{"formula": "TaNb3W4Mo4", "sg": "Cm", "xc": "SevenNet-0 (machine-learned potential)", "remark": "without LO-TO splitting", "highest-frequency Γ mode without LO–TO splitting [cm^-1]": 201}
{"formula": "InSe", "sg": "R3m, rhombohedral", "case": "(0001)-plane biaxial strain: +1.5%", "xc": "PBE+D3", "remark": "without LO-TO splitting", "highest-frequency Γ mode without LO–TO splitting [cm^-1]": 214, "experiment": "unstrained InSe (gamma (layered), R3m): highest zone-centre phonon = 227 cm⁻¹ (Raman)"}
{"formula": "In2Pt10CSe", "sg": "Pmmm, orthorhombic", "xc": "SevenNet-l3i5 (machine-learned potential)", "remark": "without LO-TO splitting", "highest-frequency Γ mode without LO–TO splitting [cm^-1]": 265}
{"formula": "AlGaNP", "sg": "P3m1, trigonal", "case": "pressurized to 1.5 GPa", "xc": "PET-OMat-S (machine-learned potential)", "remark": "without LO-TO splitting", "highest-frequency Γ mode without LO–TO splitting [cm^-1]": 683}
{"formula": "HfSSe", "sg": "C2/m", "case": "at 6 GPa", "xc": "PET-MAD-S 1.6+D3(BJ) (machine-learned potential)", "remark": "without LO-TO splitting", "highest-frequency Γ mode without LO–TO splitting [cm^-1]": 325}
{"formula": "ZnCl2", "sg": "R-3m, rhombohedral", "case": "pressurized to 0.5 GPa", "xc": "PBE+D3(BJ)", "remark": "without LO-TO splitting", "highest-frequency Γ mode without LO–TO splitting [cm^-1]": 257}
{"formula": "Ti2Sc2S7", "sg": "C2/m, monoclinic", "xc": "MACE-MPA-0 (machine-learned potential)", "remark": "without LO-TO splitting", "highest-frequency Γ mode without LO–TO splitting [cm^-1]": 395}
{"formula": "YSc2N3", "sg": "P-3m1, trigonal", "xc": "PET-OMat-S (machine-learned potential)", "remark": "without LO-TO splitting", "highest-frequency Γ mode without LO–TO splitting [cm^-1]": 609}
{"formula": "SnPb4Se5", "sg": "I4/mmm, tetragonal", "xc": "GFN1-xTB (tight binding)", "remark": "without LO-TO splitting", "highest-frequency Γ mode without LO–TO splitting [cm^-1]": 185, "experiment": "Pb0.8Sn0.2Se (alloy, Fm-3m): highest zone-centre phonon = 49 cm⁻¹ (film, 300 K, infrared reflectance)"}
{"formula": "LiOH", "sg": "P4/nmm, tetragonal", "xc": "LDA", "remark": "without LO-TO splitting", "highest-frequency Γ mode without LO–TO splitting [cm^-1]": 3797, "experiment": "highest zone-centre phonon = 3678 cm⁻¹ (powder, infrared absorption)"}
{"formula": "zinc-blende SnGe", "xc": "r2SCAN", "remark": "without LO-TO splitting", "highest-frequency Γ mode without LO–TO splitting [cm^-1]": 236}
{"formula": "hcp La", "sg": "P6_3/mmc, hexagonal", "xc": "PBEsol", "remark": "without LO-TO splitting", "highest-frequency Γ mode without LO–TO splitting [cm^-1]": 80}